First-principles data

## ZnSi in P21/m
DFT-PBEsol results
enthalpy of formation: 0.21 eV atom⁻¹

## ordered Cs2.5Rb0.5Au2I in C2/m
MACE-MPA-0 (machine-learned potential) results
G_VRH: 4.67 GPa
Hill Young's modulus E_H: 11.80 GPa
highest Γ-point phonon frequency of the simulation cell: 81.08 cm-1
mixing energy relative to Cs3Au2I and Rb3Au2I in the Immm structure: 1.683 meV/atom
Voigt-Reuss-Hill Poisson ratio ν_VRH: 0.262
longitudinal sound velocity v_l (polycrystalline): 1.734 km s⁻¹

## RbK3SeSO6 in P3m1
DFT-PBEsol results
CBM effective mass: 1.95 m_e

## CsCl-type CsI in Pm-3m
RPA@r2SCAN results
enthalpy of formation: -1.94 eV atom⁻¹
measured: formation enthalpy -83.9 kcal/mol (298 K)

## Zn5S4Te in I-4m2
SevenNet-0 (machine-learned potential) results
remark: without LO-TO splitting
maximum zone-center phonon frequency (no LO-TO splitting): 281 cm-1

## PbGe2Te3 in Cm
DFT-HSE06 results
atomic volume: 30.7 Å³ per atom

## Au4Rh5 in I4/mmm
PET-OMat-S (machine-learned potential) results
highest Γ-point phonon frequency of the simulation cell: 187.4 cm-1

## ZrHf3C4 in Cmmm
MACE-MPA-0 (machine-learned potential) results
atomic volume: 12.7 Å³ per atom

## Au4V in C2/m
SevenNet-l3i5 (machine-learned potential) results
enthalpy of formation: 0.01 eV atom⁻¹

## pyrite-type SnO2 in Pa-3, -0.5% uniaxial strain along [111]
PET-MAD-S 1.6 (machine-learned potential) results
atomic volume: 11.0 Å³ per atom
measured: unstrained SnO2 (P42/mnm): volume 11.91 Å³/atom (diffraction)

## Zn2PbO4 in Fd-3m
OFR2 results
atomic volume: 12.2 Å³ per atom

## NaLi3H4Se4 in C2
r2SCAN+D3(BJ) results
computed band gap: 3.29 eV

## Cu3PSe4 in P-43m, (001)-plane biaxial strain: -1%
MGGAC results
N(E) within ~0.2 eV of E_F: 0.258 states/eV per atom

## GaIrBe4 in F-43m
DFT-r2SCAN results
directionally averaged hole effective mass (harmonic mean): 0.211 m_e

## ordered Cs2SiAs1.5P0.5 in Cm
DFT-HSE06 results
directionally averaged hole effective mass (harmonic mean): 0.766 m_e
G_VRH: 8.65 GPa
Hill Young's modulus E_H: 21.99 GPa
highest Γ-point phonon frequency of the simulation cell: 457.6 cm-1
mixing energy relative to Cs2SiP2 and Cs2SiAs2 in the Ibam structure: 1.132 meV/atom
Voigt-Reuss-Hill Poisson ratio ν_VRH: 0.272

## CuMo3 in P2/m
DFT-HSE06 results
lowest Γ-point phonon frequency excluding acoustic modes (imaginary reported as negative): 81.59 cm-1